Computed values

Formula, Space group, System, Theory, Result, measured
W4Nb, "R-3m, #166", -, r2SCAN meta-GGA, "energy width of the hyperbolic regime 0.00 eV; C* value in CIELAB colour space 3; lightness in CIE L*a*b* colour space 79; a* (+ red, − green) 1; b* component in CIE L*a*b* color space 3; minimum plasma energy over polarizations 6.93 eV", -
tetragonal BiOBr, P4/nmm, -, Boltzmann equation in r²SCAN+rVV10, "fractional contribution of intermode tunnelling to κph at T = 300 K from the phonon Boltzmann equation in r2SCAN 3.34 %; max/min LTC anisotropy at 300 K (DFT-r2SCAN + BTE) 5.04; smallest principal value of the lattice thermal conductivity tensor at 300 K from the Boltzmann transport equation with r²SCAN 0.97 W/(m·K); mean ratio of phonon line width to phonon frequency at 300 K (DFT-BTE, r2SCAN) 3.20 %; average lattice thermal conductivity at 300 K (r2SCAN+rVV10) 3.59 W/(m·K)", -
InPd7As2(103) surface, "I4/mmm, #139", -, r²SCAN+rVV10, surface energy γ 1.40 J/m^2, -
CdCaO2, "P4/mmm, #123", -, r²SCAN0, magnetization M 0.00 μB per atom, -
Pt2Si, "I4/mmm, #139", -, r2SCAN meta-GGA, formation energy per atom -0.77 eV/atom, formation enthalpy -213 kJ/mol (298 K)
ScZr3, Pm-3m, -, "r²SCAN+rVV10, with independent particles", imaginary refractive index k of the film at 248 nm 2.67; index of refraction of the film at 248 nm 1.19, -
YWB4, Pbam, -, HSE06 hybrid DFT, calculated bandgap 0.41 eV, -
Ti4CN3, "R-3m, #166", pair: C N, "a learned potential, in random cells that it relaxed and DFT didn't", "chemical ordering energy from an ML potential on its own optimized structures, without DFT reoptimization -6 meV per atom", -
CdCN2, "R-3m, #166", -, r²SCAN+rVV10, theoretical density 4.86 g/cm^3; energy relative to competing phases -27 meV per atom; cohesive energy (E_coh) 4.71 eV/atom, -
Au4Ag3, "Immm, #71", -, r2SCAN meta-GGA, atomic volume 17.4 Å^3/atom, -
SrCu5P3, Cmcm, -, r2SCAN meta-GGA, theoretical density 6.10 g/cm^3; energy relative to competing phases -4 meV per atom; cohesive energy (E_coh) 3.91 eV/atom; DOS at the Fermi level 0.35 per eV per atom, -
CuTaO3, R-3c, -, r²SCANh, calculated bandgap 1.72 eV, "band gap 2.23 eV (powder, diffuse reflectance)"
Cu2ZnSnS4, I-4, -, r2SCAN meta-GGA, shear modulus of elasticity 32 GPa; E 85 GPa, -
CdLaSbO, "P4/nmm, #129", -, r2SCAN meta-GGA, atomic volume 23.1 Å^3/atom, -
SnZrGe, "Cmcm, #63", -, r2SCAN meta-GGA, shear modulus of elasticity 59 GPa; E 149 GPa, -
Ga4CuCa, "Cmcm, #63", -, r2SCAN meta-GGA, formation energy per atom -0.33 eV/atom, -
sulvanite-type TaCu3Se4, -, "temperature: 300, mass of: Ta, mass: 50.9", "Boltzmann equation in r²SCAN+rVV10, with Ta's mass set to 50.9", "share of κ_lat due to interband phonon tunnelling at 300 K (r2SCAN, Boltzmann equation, mass substitution on one element) 1.53 %; four-phonon scattering fraction for heat-carrying modes at 300 K from the Boltzmann transport equation with r2SCAN and an altered atomic mass for one element 11.9 %; phonon MFP at 50% κL accumulation at 300 K from the r2SCAN BTE with the atomic mass of one element modified 78.0 nm; r2SCAN phonon thermal conductivity in the a direction at 300 K from Boltzmann transport theory with one element's mass artificially altered 5.76 W/(m·K); phonon thermal conductivity along the b axis at T = 300 K from r²SCAN Boltzmann transport calculations with the mass of one atomic species modified 5.76 W/(m·K); lattice thermal conductivity along the c axis at 300 K (BTE, r2SCAN, one element's mass modified) 5.76 W/(m·K)", -
Nb2Ba2O7, "P-1, #2", -, an optimally tuned hybrid with spin-orbit coupling, calculated bandgap 7.03 eV, -
Mn2Sr2O5, "Pbam, #55", -, "harmonic phonons (r²SCAN+U, with PBEsol+U's Born charges)", "lowest q = 0 optical phonon wavenumber at the r2SCAN+U level (negative for an unstable mode) 86 cm-1; highest Γ-point phonon frequency without LO-TO splitting (r2SCAN+U) 646 cm-1; min ωph(q) over cell-doubling q (r2SCAN+U, < 0 if imaginary) 56 cm-1; r2SCAN+U most negative phonon frequency (0 if no imaginary modes) 0 cm-1; upper limit of the r²SCAN+U phonon spectrum 732 cm-1; average vibrational frequency from r2SCAN with a Hubbard U correction 312 cm-1", -
Sr3Ge2O7, "I4/mmm, #139", -, r²SCAN+rVV10, bulk modulus 158 GPa, -
PdBa3Na2, "Cmmm, #65", -, r2SCAN meta-GGA, magnetization M 0.00 μB per atom, -
GaHf4Si(111) surface, "P4/mcc, #124", -, r2SCAN meta-GGA, surface energy γ 2.24 J/m^2, -
27R-SiC, -, -, HSE06 hybrid DFT, atomic volume 10.3 Å^3/atom, "volume 10.34 Å³/atom (27-layer polytype, diffraction)"
GaIn2P3, "I-4m2, #119", -, HSE06 hybrid DFT, "κL along the highest-κL direction (BTE, HSE06, 300 K) 52.11 W/(m·K)", -